Calculated properties

Task: estimate the PBE result for CuFeF5 (space group No. 2).
Answer: volume 13.0 Å³/atom

Q: What does r2SCAN give for LiScS2 (space group No. 8)?
A: The volume is 17.9 Å³/atom.

Task: estimate the r2SCAN result for Nb6O12I7 (space group No. 12).
Answer: volume 26.4 Å³/atom

Q: What does r2SCAN give for EuTl (space group No. 221)?
A: The volume is 31.1 Å³/atom.

Task: estimate the r2SCAN result for LiScGeO4 (space group P4122).
Answer: volume 10.8 Å³/atom

Task: estimate the r2SCAN+rVV10 result for TlAgSe (space group P-62m).
Answer: volume 23.9 Å³/atom
In experiments on TlAgSe (Pnma), the volume is 25.11 Å³/atom (diffraction).

Task: estimate the r2SCAN result for Na3Ru4Ge4 (space group No. 217).
Answer: volume 19.3 Å³/atom

Task: estimate the r2SCAN result for CuMgNi3O5 (space group No. 12).
Answer: volume 9.2 Å³/atom

Task: estimate the PBE result for Ho3NiPt2Sn3 (space group No. 189).
Answer: volume 21.1 Å³/atom

Task: estimate the r2SCAN result for GdBiF6 (space group No. 38).
Answer: volume 13.0 Å³/atom

Task: estimate the r2SCAN+rVV10 result for La4Pb3 (space group No. 220).
Answer: volume 34.3 Å³/atom
Experimentally, it has a volume of 33.81 Å³/atom (diffraction).

Task: estimate the r2SCAN result for GdCo2P2 (space group No. 139).
Answer: volume 14.0 Å³/atom

Q: What does PBE give for B2 NbRu (space group Pm-3m)?
A: The volume is 16.0 Å³/atom.
When it is measured, the volume is 16.14 Å³/atom (diffraction).

Task: estimate the r2SCAN result for Nb2Co3Ga2 (space group No. 160).
Answer: volume 14.0 Å³/atom

Q: What does r2SCAN give for CaCdCl2F2 (space group No. 99)?
A: The volume is 16.6 Å³/atom.

Task: estimate the r2SCAN result for PaPtSi (space group No. 156).
Answer: volume 19.5 Å³/atom

Task: estimate the r2SCAN result for Li4NiFe3O8 (space group No. 10).
Answer: volume 8.8 Å³/atom

Q: What does r2SCAN+U give for FeTiO3 (space group C2/c)?
A: The volume is 10.9 Å³/atom.
When FeTiO3 (R-3) is measured, the volume is 10.53 Å³/atom (diffraction).

Task: estimate the r2SCAN+U result for Sr2Fe3O4Cl2 (space group No. 139).
Answer: volume 18.5 Å³/atom

Q: What does r2SCAN give for Li3CuS2 (space group No. 72)?
A: The volume is 16.0 Å³/atom.

Task: estimate the r2SCAN result for LiMg4HgTl4 (space group No. 194).
Answer: volume 23.6 Å³/atom

Task: estimate the r2SCAN result for BaSrSnO4 (space group I4mm).
Answer: volume 15.7 Å³/atom

Q: What does r2SCAN+rVV10 give for K5Na3Pt4As8 (space group No. 25)?
A: The volume is 25.2 Å³/atom.

Q: What does HSEsol give for SrHgO2 (space group No. 194)?
A: The volume is 19.7 Å³/atom.
Experiment gives SrHgO2 (P3221) a volume of 20.14 Å³/atom (diffraction).